With hybrid DFT (HSE06), we obtain for monoclinic NiAuBi3 (P2_1/m) a D(E) averaged from about 0.4 eV below to about 0.4 eV above EF of 0.353 states/eV per atom. Calculations on tetragonal CaMgZn2Al (I-4m2) with DFT-PBEsol yield a D(E) averaged from about 0.2 eV below to about 0.2 eV above EF of 0.513 states/eV per atom. With DFT-PBEsol, we obtain for cubic WO2 (Fm-3m) a heat of formation of -1.49 eV per atom. Experimentally, WO2 (P21/c) has a formation enthalpy of -589.6 kJ/mol (298 K, Kubaschewski thermochemical tables). With hybrid DFT (HSE06), we obtain for the Ga_Si defect in cubic MgRuRhSi (F-43m) (substitution level 1/8) a substitution energy E_sub of 0.96 eV. With GW (G0W0 from r2SCAN), we obtain for Mn substituting for Si in Zn2SiO4-V (Imma) (1 in 4) a computed occupied-unoccupied gap of 2.059 eV. Calculations on a monoclinic CaNi2In2(010) slab (C2/m) (11.9 Å thin film) with HSE12s (remark: doubtful: it includes the strain energy of another functional's geometry) yield a surface energy σ of 0.99 J/m^2. Calculations on trigonal TaTi2C3 (P-3m1) with DFT (r2SCAN) yield an atomic volume of 10.5 Å^3/atom. With LC-ωPBE, we obtain for the Cu_Mn defect in monoclinic Sc2MnS4 (C2/m) (substitution level 1/4) (remark: doubtful) a computed maximum gap around the Fermi energy of 5.118 eV and a computed occupied-unoccupied gap of 5.118 eV. With DFT (r2SCAN), we obtain for the V_Ti^{×} defect (site 3 of 4) in monoclinic HfTi5C3 (C2/m) (supercell of 36 atoms) a mean outward displacement of first-shell atoms from the defect site of 0.110 Å and a max. displacement of host atoms of 0.204 Å. With DFT (r2SCAN), we obtain for tetragonal Sc4FeCo3 (I4/mmm) a heat of formation of -0.15 eV per atom. With DFT-PBEsol, we obtain for trigonal Sc4TiMnNi6 (P-3m1) a D(E) averaged from about 0.4 eV below to about 0.4 eV above EF of 0.894 states/eV per atom, a spin polarization around the Fermi energy of -8.52 %, a highest spin moment of any atom of 2.668 μB, an E_MCA (positive: easy axis, negative: easy plane) of -0.045 meV atom⁻¹, a MCA energy density (+ easy axis, − easy plane) of -0.519 MJ/m³ and an element-resolved orbital moment for the most magnetic element of 0.013 μB. With PET-OMat-S (machine-learned potential), we obtain for trigonal MgScCu2Ga2 (P-3m1) a heat of formation of -0.36 eV per atom.